First-principles data

Sc₂CO [I4₁/amd] by HSE06+D3 → calculated E_g 0.00 eV
Ce₂CoGe [Amm2] by DFT (r2SCAN) → crystal density 7.55 g cm⁻³, energy above the convex hull of competing phases 120 meV per atom, E_coh per atom 4.61 eV atom⁻¹, total DOS at the Fermi energy 0.86 per eV per atom
GeO₂ grown in a hydrogen ambient (10^−2 bar, 800 °C, anion share 0.9) with Ga at a doping level of 10^18 cm⁻³ and given a post-growth anneal at 700 °C by VASP (PBEsol with hybrid band edges) (remark: hydrogen from H2 or its compound with the anion, whichever gives it the lower chemical potential) → acceptor binding energy 0.178 eV
LiCa [Pm-3m] by r2SCAN+rVV10 → ΔH_f 0.01 eV atom⁻¹
PtGaSi [P4/nmm] by DFT (r2SCAN) → ΔH_f -0.57 eV atom⁻¹
K₃Cu₃Se₂S [Cmcm] by hybrid DFT (HSE06) → calculated minimum direct band gap 1.53 eV
GaAlS3 [P-3m1] by r2SCAN+D4 → calculated E_g 1.92 eV
Ir₃P₂ [P4/nmm] by DFT (r2SCAN) → ΔH_f -0.37 eV atom⁻¹
Na2NiO2 [Immm] by DFT (r2SCAN) → magnetic moment per atom 0.00 μB/atom
C40 CrSi₂ by DFT (r2SCAN) → atomic volume 11.6 Å3/atom; vs experimental value: volume = 12.02 Å³/atom (diffraction)
LaCuSb₂ [P4/nmm] by DFT (r2SCAN) → crystal density 7.36 g cm⁻³, E_coh per atom 4.05 eV atom⁻¹, total DOS at the Fermi energy 0.31 per eV per atom
Cr₂N [P-31m], compare: mixture by PBEsol against the same mixture → formation energy with respect to competing phases (PBEsol) -141 meV per atom
AcRhSi [P213] by DFT (r2SCAN) → crystal density 8.56 g cm⁻³, energy above the convex hull of competing phases -87 meV per atom, E_coh per atom 5.57 eV atom⁻¹, total DOS at the Fermi energy 0.30 per eV per atom
MoS2: monolayer MoS2 with 1 Mo and 2 S removed, structure ac20b6 by our DFT code (PBEsol) → energy relative to the starting structure -0.85 eV
Fe₂PdAs₂Se₄ [P2₁/c] by r2SCAN+rVV10 → ΔH_f -0.25 eV atom⁻¹
Pt on 3-plane ZnS on Ge(110) by DFT (PBEsol) → log10 of the mid-gap state density 13.18 per eV and cm², work of separation (WoS) 1.23 J/m^2
LiInF₄ [Pbcn] by r2SCAN+rVV10 → calculated E_g 5.19 eV
LaSI [Pbca] by r2SCAN+rVV10 → crystal density 5.19 g cm⁻³, energy above the convex hull of competing phases -17 meV per atom, E_coh per atom 5.14 eV atom⁻¹; vs experimental value: density = 5.18 g/cm³ (orthorhombic, X-ray density)
Pt₄AgGe [P-1] by r2SCAN+rVV10 → ΔH_f -0.21 eV atom⁻¹
Hf₂TcOs [Fm-3m] by DFT (r2SCAN) → ΔH_f -0.67 eV atom⁻¹
BaPdGa [P213] by DFT (r2SCAN) → atomic volume 27.3 Å3/atom
NaMgScBr6 [Fdd2] by r2SCAN+rVV10 → magnetic moment per atom 0.00 μB/atom
BaNiO₂ [Cmcm], element: O, temperature: 1200, vacancies: 2 by PET-MAD corrected by r2SCAN+U, by classical dynamics (remark: an upper limit) → log₁₀ of the oxygen self-diffusion coefficient (or its upper limit) from molecular dynamics with a DFT-corrected interatomic potential at 1200 K with 2% of O sites vacant -8.19 cm²/s, log O-ion conductivity (or upper bound) at 1200 K with 2% O vacancies -2.93 log₁₀ of S/cm
TbRu₂Si₂ [I4/mmm] by DFT (r2SCAN) → crystal density 8.36 g cm⁻³, energy above the convex hull of competing phases -176 meV per atom, total DOS at the Fermi energy 0.42 per eV per atom